Computed values

formula & space group & case & theory & remark & result & measured \\
\hline
orthorhombic In$_{4}$Se$_{3}$S & Pmm2 & $\mathrm{Sn_{In}}$ (site 4 of 4), on 1 of 16 sublattice sites & rVV10 & doubtful: the moment doesn't fit the electron count, so bands are partly filled on this k-mesh & theoretical highest occupied to lowest unoccupied eigenvalue gap 0.000 eV & - \\
(110) cubic BaCaZnIn surface & F$\bar{4}$3m & d$_{slab}$ = 8.3 Å & HSE & doubtful: it includes the strain energy of another functional's geometry & surface energy γ 0.53 J/m² & - \\
tetragonal CoNi$_{2}$Ir & P4/mmm & - & rMGGAC & - & DOS near E$_{F}$ (about ±0.4 eV) 0.776 states/eV per atom; spin polarization near the Fermi level -44.12 %; maximum site-projected spin moment 2.286 μ_B & - \\
(110) cubic LaPt surface & Fm$\bar{3}$m & d$_{slab}$ = 16.8 Å & sX-LDA & - & DOS near E$_{F}$ (about ±0.2 eV) 0.565 states/eV per atom & - \\
orthorhombic Ti$_{2}$OF$_{5}$ & Imm2 & - & r²SCAN & - & lattice parameter a 5.508 Å; b-axis lattice constant 7.593 Å; length of lattice vector c 5.508 Å & - \\
PdAuO2 & P63/mmc & In substituting for Au, 1 in 8 & r²SCAN & - & DOS near E$_{F}$ (about ±0.4 eV) 0.557 states/eV per atom & - \\
orthorhombic InAl$_{2}$As$_{3}$ & Cmc2$_{1}$ & $\mathrm{Al_{As}}^{0}$ (next to 2 Al and 2 In), 36-atom supercell, elemental reference states & r²SCAN & - & formation energy 3.54 eV & - \\
trigonal Li$_{2}$BaSrSb$_{2}$ & P$\bar{3}$m1 & - & r²SCAN & - & m$_{h}$* (harmonic average over directions) 0.236 m_e & - \\
rhombohedral B$_{7}$P$_{2}$As$_{3}$Sb$_{2}$ & R3m & $\mathrm{Ni_{B}}$ (next to 1 As and 3 P), on 1 of 28 sublattice sites & MACE-MPA-0 (machine-learned potential) & - & energy of substitution 0.52 eV & - \\
monoclinic CrAuSe$_{4}$ & P2/m & - & r²SCAN & - & maximum site-projected spin moment 2.992 μ_B & - \\
Cs2AgF5 & P4/mmm & neutral Ag vacancy, 32-atom cell, from the pure elements & r²SCAN & - & formation energy 5.48 eV & - \\
ilmenite-type ZnSnO$_{3}$ & - & $\mathrm{Cu_{Sn}}$, on 1 of 8 sublattice sites & HSE & doubtful & theoretical maximum bandgap in the neighbourhood of the Fermi energy 1.756 eV & undoped ZnSnO3 (R-3): band gap = 3.7 eV (powder, optical absorption) \\
Ba2Pt6GeAs & R-3m & (11-20) surface, 10.0 Å film & r²SCAN & - & surface energy γ 0.89 J/m² & - \\
monoclinic Zn$_{2}$Cr$_{3}$O$_{8}$ & C2/m & - & r²SCAN & - & net magnetization 0.46 μ_B/atom & - \\
cubic CrMn$_{2}$Ga & Fm$\bar{3}$m & $\mathrm{Mn_{Cr}}^{0}$, 32-atom supercell & GGA-PBEsol & doubtful & mean radial displacement of the defect's first coordination shell (positive outward) 0.008 Å; displacement d$_{max}$ of the most displaced host atom 0.014 Å & - \\
trigonal AgAlS$_{2}$ & P3m1 & $\mathrm{Sn_{Ag}}$, on 1 of 9 sublattice sites & r²SCAN & - & lattice parameter a 3.527 Å; length of lattice vector c 6.991 Å; mean distance between the dopant and its 4 nearest neighbours 2.913 Å; volumetric strain based on volume per atom 2.612 % & - \\
tetragonal Rh$_{2}$PtAl & I$\bar{4}$m2 & $\mathrm{In_{Al}}$, on 1 of 8 sublattice sites & HSE & - & energy of substitution 1.30 eV & - \\
hexagonal Mg$_{6}$YAg$_{4}$ & P$\bar{6}$m2 & $\mathrm{V_{Ag}}^{0}$ (9-fold site), 33-atom supercell & TPSS & - & DOS near E$_{F}$ (about ±0.4 eV) 0.440 states/eV per atom & - \\
monoclinic ScAg$_{3}$As$_{2}$O$_{7}$N & Cm & two widely spaced dopants & r²SCAN & doubtful: the reference from which the result counts may be unsound & pair binding energy (negative = bound) -0.467 eV & - \\
triclinic Y$_{6}$Ge$_{2}$SnSe$_{3}$ & P$\bar{1}$ & $\mathrm{Sb_{Ge}}$, on 1 of 6 sublattice sites & r2SCAN+SOC & - & DOS near E$_{F}$ (about ±0.4 eV) 0.188 states/eV per atom & - \\
cubic Ta$_{5}$W$_{3}$ & Im$\bar{3}$m & - & RPA@r2SCAN & - & mixing energy relative to W and Ta in the Im$\bar{3}$m structure -50.92 meV atom⁻¹ & - \\
orthorhombic In$_{5}$P$_{2}$AsSb$_{2}$ & F222 & - & HSE & - & theoretical maximum bandgap in the neighbourhood of the Fermi energy 0.347 eV; theoretical highest occupied to lowest unoccupied eigenvalue gap 0.347 eV & - \\
monoclinic Sr$_{2}$P$_{2}$O$_{7}$ & C2/m & - & GGA-PBEsol & - & average nearest-neighbor distance around Sr (CN = 6) 2.491 Å & - \\
hexagonal MgV$_{4}$AlC$_{2}$ & P$\bar{6}$m2 & - & GGA-PBEsol & without LO-TO splitting & highest Γ-point phonon frequency 724 cm^-1 & - \\